Computed values

Al2As6BGa3 (P3m1) by HISS → theoretical band-gap energy 1.12 eV
Ge2N8SiSn3 (R3m), under 6 GPa by HSE12 → theoretical band-gap energy 2.53 eV
In3NP2 (Imm2) by PET-OMAD-S (machine-learned potential) (remark: without LO-TO splitting) → top zone-centre optical mode 504 cm^-1
SrMg6Ga2 (P4/mmm) by BLYP → ΔEf -0.24 eV per atom
NaRbTe (P-62m) by PBEsol → volumetric mass density 3.327 g/cm³, average nearest-neighbor distance 3.494 Å, cell length a 9.059 Å, unit-cell edge length c 4.974 Å, mean Rb-site bond distance (CN = 12) 3.831 Å
S5Te3Zn8 (P3m1) by EV93 → hole effective mass (harmonic mean over directions) 0.350 m_0
Ge5Sb3 (Pm-3m) by MS0 → density of states within about 0.4 eV of the Fermi energy 0.473 states/eV per atom
As2Ga2MgO7 (R32) by PBEsol → cell volume per atom 13.7 A^3/atom
Cu3InPd2 (P4/mmm) by r2SCAN → ρλ figure of merit for c-axis transport 14.19 10⁻¹⁶ Ω m²
Cd3SeTe5Zn3 (P3m1) by Stillinger-Weber (force field) (remark: without LO-TO splitting) → top zone-centre optical mode 288 cm^-1
S3TaTeW (P3m1), ε = +3% along [1-100], all other strain components zero by r2SCAN+D3(BJ) → theoretical band-gap energy 0.00 eV
CoIrAg (I4mm) by HSE06 → cell volume per atom 14.7 A^3/atom
Au2Ca (Imma) by SG4 → density of states within about 0.2 eV of the Fermi energy 0.320 states/eV per atom
CdO8Sn3Zn (Cm), under uniaxial strain of +1.5% in the [010] direction by PBEsol+U → theoretical band-gap energy 1.37 eV
CrFe2MnZr2 (C2/m) by SevenNet-0 (machine-learned potential) → VRH shear modulus G 32.30 GPa, polycrystalline Young's modulus (Hill) 89.66 GPa, highest phonon frequency at q = 0 for the cell used in the calculation 274.4 cm^-1, ΔE_mix vs. R-3m Zr2CrMn3 and R-3m Zr2CrFe3 6.433 meV/atom, ν (Hill average) 0.388, longitudinal wave velocity of the polycrystalline aggregate 4.819 km s⁻¹
GePb4S3Se2 (I4mm), lattice fixed to that of Pb4SnS3Se2 by PBEsol → lowest optical phonon frequency at Γ (imaginary shown as negative) -95.08 cm^-1
NSnSr (P4/nmm) by HSE06 → elastic modulus C33 219.4 GPa, elastic modulus C44 42.60 GPa, ν (Hill average) 0.255, longitudinal wave velocity of the polycrystalline aggregate 4.544 km s⁻¹, isotropic aggregate VS 2.605 km s⁻¹, Debye temperature (elastic) 312.2 K
N3PSc4 (Pm-3m) by HISS → B0 172 GPa
GeLa4O4Pb3 (I4mm) by r2SCAN → theoretical band-gap energy 0.00 eV
BeO2Rb2 (Ibam) by PBEsol → B0 27 GPa
O2Zr (C2/m) by HSEsol → theoretical minimum direct band gap 6.042 eV; vs lab value: O2Zr (monoclinic, P21/c): smallest direct gap 5.3 eV (electron energy loss spectroscopy)
Ag3GaLa (I4mm) by r2SCAN → cell volume per atom 21.7 A^3/atom
rutile O2Sn by PBEsol → κl,avg (300 K) 37.43 W/m·K, phonon thermal conductivity perpendicular to the c-axis at room temperature 31.70 W/m·K, c-axis κ_lat at room temperature 48.88 W/m·K, isotopically pure lattice thermal conductivity κ_pure at room temperature, averaged over x, y and z 39.41 W/m·K; vs lab value: thermal conductivity 30.3 W/(m K) (ceramic, 311 K, 98% O2Sn, bulk density 6.62 g/cm3), thermal conductivity 55 W/(m K) (rutile, in the basal plane), thermal conductivity 98 W/(m K) (along c, 300 K)
Al6NP5 (Pmm2) by PET-OMat-S (machine-learned potential) → cell volume per atom 18.8 A^3/atom
AgCdY2 (P4/mmm), (001) plane strained biaxially by +2.4%, remaining dimensions unchanged by rSCAN → density of states within about 0.2 eV of the Fermi energy 0.749 states/eV per atom, average Fermi velocity 3.888 10⁵ m/s
Cu2GeMgS2Te2 (Fmm2) by SevenNet-l3i5 (machine-learned potential) → VRH shear modulus G 16.82 GPa, polycrystalline Young's modulus (Hill) 45.97 GPa, ν (Hill average) 0.367, longitudinal wave velocity of the polycrystalline aggregate 4.134 km s⁻¹, isotropic aggregate VS 1.896 km s⁻¹, Debye temperature (elastic) 220.2 K
Ba3S7Ti2 (I4/mmm), under 1 GPa by r2SCAN → lowest optical phonon frequency at Γ (imaginary shown as negative) -98.46 cm^-1
CeCl6CsNa2 (R3) by PBEsol → net magnetization 0.10 μB per atom
MgS4TeZn4 (R3m) by PBEsol (remark: doubtful: the gap is so narrow that the bands may be inverted) → hole effective mass (harmonic mean over directions) 0.274 m_0
SrBaPCl (P3m1) by r2SCAN → theoretical band-gap energy 1.86 eV
CuIrPdTi (F-43m) by vdW-DF2 → density of states within about 0.2 eV of the Fermi energy 0.400 states/eV per atom, average Fermi velocity 3.525 10⁵ m/s
Ag7Si (Fm-3m) by vdW-DF-cx → density of states within about 0.2 eV of the Fermi energy 0.244 states/eV per atom